According to GGA-PBE, alpha-cristobalite SiO2 (P41212) has an average volume per atom of 14 Å^3/atom. As measured, it has a volume of 14.35 Å³/atom (diffraction).
At the GGA-PBEsol level, Ni<sub>3</sub>PdGe<sub>2</sub>Si<sub>2</sub> (No. 6) shows an average volume per atom of 13 Å^3/atom.
At the GGA-PBEsol level, ScLuO3 (I4/mcm) shows an average volume per atom of 13 Å^3/atom.
According to rVV10, TaSi4C3Ge2 (P3m1) (at 1 GPa) has an average volume per atom of 15 Å^3/atom.
At the DFT-LDA level, In4Al2P3As3 (Cm) shows an average volume per atom of 25 Å^3/atom.
At the GGA-PBE level, AlIn<sub>2</sub>YN<sub>4</sub> (No. 139) (4 GPa) shows an average volume per atom of 12 Å^3/atom.
At the rev-vdW-DF2 level, MoVS4 (P-6m2) (+2% biaxial strain in the (0001) plane) shows an average volume per atom of 18 Å^3/atom.
According to PBE+D3(BJ), Janus SnSSe has an average volume per atom of 24 Å^3/atom.
According to GGA-PBE, Pb3Zr2Se7 (I4/mmm) has an average volume per atom of 29 Å^3/atom.
At the DFT-LDA level, ordered Ga<sub>0.6</sub>Al<sub>0.4</sub>As<sub>0.8</sub>Sb<sub>0.2</sub> (No. 160) (ε<sub>biax</sub> = +2.4% in the (0001) plane) shows an average volume per atom of 24 Å^3/atom.
At the GGA-PBE level, Si<sub>2</sub>CGe (No. 156) shows an average volume per atom of 15 Å^3/atom.
At the DFT-LDA level, cubic zirconium nitride shows an average volume per atom of 12 Å^3/atom. Experimentally, ZrN (Fm-3m) has a volume of 11.99 Å³/atom (diffraction).